Within r²SCAN, rhombohedral HfTi2Nb2N5 (R3m, no. 160) (-1% uniaxial deformation along [11-20]) is found to have a lattice constant c of 38.20 Å, a density of 8.480 g/cm³, a mean distance to the nearest neighbour of 2.167 Å, a shortest distance from N to its first shell of neighbours of 2.122 Å, a longest distance from N to its first shell of neighbours of 2.230 Å and a mean transverse strain of 0.277 %.
Within r²SCAN, ZrTiFe2H2 (Amm2) (remark: doubtful) is found to have a density of states within about 0.2 eV of the Fermi level of 0.572 states/eV per atom, a spin polarisation near the Fermi level of -39.70 % and a largest spin moment on one atom of 1.819 μB.
rhombohedral AgCu2Al2 (R3m, no. 160) was studied in PET-OMat-S (machine-learned potential), where its elastic constant C44 equals 29.80 GPa, its Poisson's ratio (Hill average) equals 0.370, its longitudinal speed of sound in a polycrystal equals 4.734 km/s, its transverse speed of sound in a polycrystal equals 2.150 km/s and its elastic Debye temperature equals 295.5 K.
Within HSE06@PBE, orthorhombic MgZnSSe (Pmm2, no. 25) is found to have a calculated smallest direct gap of 2.951 eV.
Within PET-OMAD-S+D3(BJ) (machine-learned potential), tetragonal GaAl4As5 (I-4, no. 82) is found to have a shear modulus (Hill average) of 36.51 GPa and a Young's modulus (Hill average) of 93.60 GPa.
Within PBE, cubic RuNi2Ga (Fm-3m, no. 225) (at a pressure of 12 GPa) is found to have a volume of 12 Å³/atom.
tetragonal Zr2Ga3Al3 (I-4m2, no. 119) ((001) in-plane biaxial strain of +0.8%) was studied in r²SCAN, where its density of states within about 0.2 eV of the Fermi level equals 0.249 states/eV per atom.
Within r²SCAN, monoclinic GeS2O6 (P21/c, no. 14) (using the GeSe2O6 cell parameters) is found to have a calculated smallest direct gap of 3.228 eV.
Sr3CuCrO6 (C2/c) was studied in PBE+U, where its volume equals 14 Å³/atom.
Within PBEsol, rhombohedral InGaN2 (R3m, no. 160) (+0.5% uniaxial deformation along [0001]) is found to have an energy relative to the unstrained cell of 0.263 meV/atom and a uniaxial stress, positive in tension of 1.375 GPa.
Within HSE06@PBE, trigonal InGaSe2 (P3m1, no. 156) is found to have a calculated band gap of 1.1 eV.
tetragonal K3CrF7 (P4/mbm, no. 127) (FM ordering) was studied in PBE, where its magnetic moment equals 0.2 μB/atom.
Within PBE, CuAu-ordered Ga2PAs (P-4m2) (on the lattice of Al2PAs) is found to have a mean distance to the nearest neighbour of 2.418 Å and a mean distance from the Ga site to its 4 nearest neighbours of 2.433 Å.
tetragonal RuCoSi4 (P4/mmm, no. 123) was studied in MACE-MPA-0 (machine-learned potential) (remark: without LO-TO splitting), where its highest zone-center phonon equals 343 cm-1.
Within PBEsol, cubic WO3 (Pm-3m, no. 221) (-4.5% [001] uniaxial strain, lateral dimensions fixed) (remark: doubtful) is found to have a hole mass (harmonic mean over directions) of 1.691 m_e.
Within PET-OMat-S (machine-learned potential), rhombohedral InScZnO4 (R3m, no. 160) is found to have a volume of 13 Å³/atom.
When unstrained TiO2 (rutile, P42/mnm) is measured, the smallest direct gap is 3.2 eV. Within GLLB-SC, TiO2 (P42/mnm) (on the lattice of GeO2) is found to have a calculated smallest direct gap of 4.130 eV.
Measurements on CrSi2 (P6422) at ambient pressure find a volume of 12.02 Å³/atom (diffraction). hexagonal CrSi2 (at a pressure of 1.5 GPa) was studied in optB88-vdW, where its volume equals 12 Å³/atom.
In3Te4 (R-3m) was studied in vdW-DF-cx, where its density of states within about 0.2 eV of the Fermi level equals 0.242 states/eV per atom.
Within rev-vdW-DF2, trigonal Bi4SeS (P3m1, no. 156) is found to have a volume of 30 Å³/atom.
orthorhombic Ni2InBi (Pmn21, no. 31) (+1.2% uniaxial deformation along [010]) was studied in PBEsol, where its volume equals 17 Å³/atom.
AuAg2Sn (Pmm2) was studied in PET-OMAD-S (machine-learned potential), where its formation energy equals 0.1 eV/atom.
orthorhombic TiTa2NbSi8 (Pmm2, no. 25) was studied in MACE-MPA-0 (machine-learned potential) (remark: without LO-TO splitting), where its highest zone-center phonon equals 412 cm-1.
A two-dimensional (2D) nanosheet of Ga2SeS (isotropic in-plane strain of -0.5%) was studied in LDA (remark: doubtful), where its electron affinity equals 4.0 eV.
In experiments on In2O3 (R-3c), the formation enthalpy is -925.92 kJ/mol (α, 298 K). Within optB88-vdW, corundum-type In2O3 (remark: doubtful: it includes the strain energy of another functional's geometry) is found to have a formation energy of -1.8 eV/atom.
Within revPBE, HfSiC2 (P3m1) (remark: doubtful: it includes the strain energy of another functional's geometry) is found to have a formation energy of -0.1 eV/atom.
HfTiSi4 (Amm2) (-1% uniaxial strain along [001]) was studied in PBEsol, where its density of states within about 0.2 eV of the Fermi level equals 0.230 states/eV per atom, its energy relative to the unstrained cell equals 0.849 meV/atom and its uniaxial stress, positive in tension equals -1.740 GPa.
Within LDA (VWN), monoclinic Ag2CuSn (P21/m, no. 11) (+1% [001] uniaxial strain, lateral dimensions fixed) is found to have a density of states within about 0.2 eV of the Fermi level of 0.251 states/eV per atom.
Within PBE, rhombohedral Ge3Si3N8 (R-3m, no. 166) ((0001) in-plane biaxial strain of +1.5%) is found to have a strain normal to the (0001) plane of -0.410 %.
Experiment gives CuGaCl4 (P-42c) a volume of 24.90 Å³/atom (288 K, diffraction). monoclinic CuGaCl4 (P2/m, no. 10) was studied in PET-OMAD-S+D3(BJ) (machine-learned potential), where its volume equals 20 Å³/atom.
Within PBE, BiCu2InO4 (P2/m) is found to have a bulk modulus of 106 GPa.
Within PBE, orthorhombic K2CuSb (Cmcm, no. 63) ((001) in-plane biaxial strain of -2%) is found to have a hole mass (harmonic mean over directions) of 1.262 m_e, an energy relative to the unstrained cell of 2.905 meV/atom and a mean in-plane stress, positive in tension of -0.681 GPa.